Simulation summary

formula & space group & case & method & remark & result & experiment \\
\hline
Ir2ZnB2 & I4/mmm & -1.2% equibiaxial strain in (001) & PBE & - & calculated energy gap 0.00 eV & - \\
hexagonal zinc selenide & - & - & SevenNet-0 (machine-learned potential) & without LO-TO splitting & top zone-centre optical mode 196 cm^-1 & ZnSe (zinc blende, F-43m): highest zone-centre phonon = 205 cm⁻¹ (powder, 300 K, Raman scattering) \\